Li₂HgO₂ (I4/mmm) by HSE06 hybrid DFT => calculated least direct gap 4.53 eV
NaIrS₂ (R3̄m) by HSE06 hybrid DFT => calculated least direct gap 2.29 eV
Be₄WO₇ (F4̄3m) by HSE06 hybrid DFT => calculated least direct gap 4.23 eV, density 5.07 g/cm³, energy above competing phases 42 meV/atom
Sc₂Ti₂O₇ (C2/m) by HSE06 hybrid DFT => calculated least direct gap 5.58 eV
Sr2TiSnO6 (P21/c) by HSE06 hybrid DFT => calculated least direct gap 4.76 eV
Li₄Ge₄Te₃Se₃ (Cm) by HSE06 hybrid DFT => calculated least direct gap 1.21 eV, calculated band gap with spin-orbit coupling 1.17 eV
bismuth sulfoiodide (Pmmn) by r2SCAN+rVV10 => calculated least direct gap 1.71 eV; vs experiment: BiSI (Pnma): smallest direct gap = 1.63 eV (room-temperature photoluminescence peak)
CuHgSBr (Pmc2₁) by HSE06 hybrid DFT => calculated least direct gap 1.88 eV
BaLaCrS4 (I4mm) by HSE06 hybrid DFT => calculated least direct gap 2.22 eV
InTeI (Pca21) by HSE06+D3 => calculated least direct gap 2.48 eV, density 5.45 g/cm³, energy above competing phases 8 meV/atom; vs experiment: InTeI (monoclinic, P21/c): density = 5.07 g/cm³ (experimental density, not X-ray)
RbK₃Br₄ (Pm3̄m) by HSE06 hybrid DFT => calculated least direct gap 5.60 eV
aluminum vanadate (C2/m) by HSE06 hybrid DFT => calculated least direct gap 3.92 eV
K2ZrO3 (Cmc21) by r2SCAN meta-GGA => calculated least direct gap 4.40 eV
Th₂N₂Se (P3̄m1) by HSE06 hybrid DFT => calculated least direct gap 2.45 eV
M-Nb2O5 (I4/mmm) by HSE06 hybrid DFT => calculated least direct gap 3.28 eV; vs experiment: Nb2O5 (orthorhombic T-phase, Pbam): band gap = 3.42 eV (powder, UV-vis spectroscopy)
zircon-type scandium phosphate by HSE06 hybrid DFT => calculated least direct gap 6.99 eV
yellow-phase rubidium tin iodide (Pnma) by HSE06 hybrid DFT => calculated least direct gap 2.68 eV
KF₃ (P4/mbm) by r2SCAN meta-GGA => calculated least direct gap 3.04 eV
Zr₂RhIrBi₂ (P4̄m2) by HSE06 hybrid DFT => calculated least direct gap 1.36 eV
B2 thallium bromide by HSE06 hybrid DFT => calculated least direct gap 2.46 eV, calculated band gap with spin-orbit coupling 1.79 eV; vs experiment: smallest direct gap = 3.02 eV, band gap = 2.68 eV (cubic, 298 K)
Na₂(NO₃)(OH) (P1) by r2SCAN+rVV10 => calculated least direct gap 2.95 eV
HgAsO₃ (P3̄1m) by HSE06 hybrid DFT => calculated least direct gap 2.92 eV, density 6.85 g/cm³, energy above competing phases -35 meV/atom
CsTaB₂O₆ (Pmn2₁) by HSE06 hybrid DFT => calculated least direct gap 5.29 eV
LiSnI₃ (Imm2) by HSE06 hybrid DFT => calculated least direct gap 2.12 eV
MgZn₃Ti₂O₈ (C2/m) by HSE06 hybrid DFT => calculated least direct gap 3.45 eV
PbWO4 (P2/c) by HSE06 hybrid DFT => calculated least direct gap 3.80 eV, density 8.11 g/cm³, energy above competing phases 28 meV/atom; vs experiment: PbWO4 (I41/a): density = 8.2 g/cm³ (single crystal); PbWO4 (scheelite, I41/a): band gap = 3.9 eV
NaSbBr4 (Pnna) by HSE06 hybrid DFT => calculated least direct gap 3.28 eV
VNICl3 (P-1) by HSE06 hybrid DFT => calculated least direct gap 2.42 eV
Tl₂SrCl₄ (Amm2) by r2SCAN+rVV10 => calculated least direct gap 3.86 eV
bismuth tungstate (Aea2) by HSE06 hybrid DFT => calculated least direct gap 3.31 eV
NeP₂ (P6₃/mmc) by HSE06 hybrid DFT => calculated least direct gap 2.88 eV
YCuSe₂ (P3m1) by HSE06 hybrid DFT => calculated least direct gap 2.53 eV